First-principles data

Within r2SCAN meta-GGA, MgSnZn2O4 in C2/m (at 4 GPa) is found to have a calculated E_g (direct) of 1.415 eV.
Within DFT (PBEsol), FeCoPtNi in Pmmm, #47 (uniaxially strained by +2% along [010]) is found to have a net spin moment of 1.38 μB per atom. As measured, unstrained Fe0.25Co0.25Ni0.25Pt0.25 (alloy, Fm-3m) has a saturation moment per atom of 1.464 μB (magnetization isotherm at 50 K).
Sr2RuFeO6 in P4/mmm (+1.5% uniaxial strain along [110]) was studied in revPBE+U (remark: doubtful: the cell isn't fully relaxed), where its DOS near E_F (about ±0.2 eV) equals 0.298 states/eV per atom, its spin polarization near E_F equals 18.19 %, its maximum site-projected spin moment equals 4.254 μB, its strain energy per atom equals 3.441 meV atom⁻¹ and its uniaxial normal stress (compression negative) equals 1.686 GPa.
Within DFT (PBEsol), CdHgSe2 in R3m, #160 is found to have a mass density of 6.852 g/cm3, an avg. NN distance r_NN of 2.640 Å, an a of 4.325 Å, a c-axis length of 21.14 Å and an average of the 4 shortest interatomic distances from the Se site of 2.646 Å.
NaCl-type HfB was studied in AM05, where its calculated energy gap equals 0.00 eV. In the lab, it shows a band gap of 0 eV (cubic, a metal, no gap).
simple cubic Bi (initial space group: Pm-3m) was studied in DFT (PBEsol) (remark: doubtful), where its DOS near E_F (about ±0.4 eV) equals 0.544 states/eV per atom.
Within DFT (PBEsol), La3YAl4O12 in Im-3m, #229 is found to have an a of 7.496 Å, a mass density of 6.352 g/cm3, an avg. NN distance r_NN of 2.028 Å, a shortest center-to-vertex distance in the O coordination polyhedron of 1.874 Å and a longest O–X distance (X = first-shell neighbor) of 1.874 Å.
Within r2SCAN meta-GGA, a sheet of Sn2PNCl2 is found to have a conduction-band effective mass of 0.19 m₀.
Within PET-OMat-S (machine-learned potential), Ru2RhNiAl4 in R-3m, #166 is found to have a formation energy of -0.80 eV per atom.
Sn3SSe5 in P3m1, #156 was studied in rev-vdW-DF2, where its atomic volume equals 25.7 Å3/atom.
Ru2Ni2Cu in C2/m, #12 (-2.4% (100) biaxial strain, out-of-plane dimension fixed) was studied in MACE-MPA-0 (machine-learned potential), where its strain energy per atom equals 23.69 meV atom⁻¹ and its average in-plane normal stress (+ tensile, − compressive) equals -13.72 GPa.
Within HSE06@PBE, AlNbO4 in I41/a is found to have a calculated energy gap of 4.99 eV.